[DFT (LDA)] BaSrSnO4 in Cmc2_1 (remark: doubtful: it includes the strain energy of another functional's geometry): energy of formation = -2.71 eV/atom
[DFT-PBEsol] CsKTi2O12I2 in C2: volume = 16.5 Å³/atom
[DFT-r2SCAN] GeSc2Te4 in I-4m2: energy of formation = -0.94 eV/atom
[DFT-r2SCAN] Ba2Mg6GaSi2 in Cm: energy of formation = -0.26 eV/atom
[PET-OMat-S+D3(BJ) (machine-learned potential)] Al5Sb3Te3 in Pmm2: lowest optical phonon at the zone centre (negative if imaginary) = 35.05 cm⁻¹
[RPA@r²SCAN] CsPbCO3F in P-6m2: energy of formation = -1.90 eV/atom
[DFT-HSE06] Ruddlesden-Popper Ca3Ti2O7: theoretical band gap = 4.00 eV; vs experiment: band gap = 3.94 eV (single crystal, 300 K, optical absorption)
[PBEsol0] CdMoF6 in R-3, -0.8% biaxial strain in the (0001) plane: net moment = 0.25 μB/atom
[SCC-DFTB+LJ (tight binding)] C18H16S2 in P2_1/c, P = 4.5 GPa (remark: doubtful): mean electron mass = 5.00 m_e
[vdW-DF] C5H5BO4 in P21/c, -1.2% biaxial strain in the (001) plane: mean electron mass = 5.60 m_e
[r²SCAN-L] Ta2NbRe4 in C2/m: energy of formation = -0.20 eV/atom
[DFT-HSE06] HfNb2Pd15Si3 in Cmmm, +1.6% uniaxial deformation along [010], cell otherwise fixed: theoretical band gap = 0.00 eV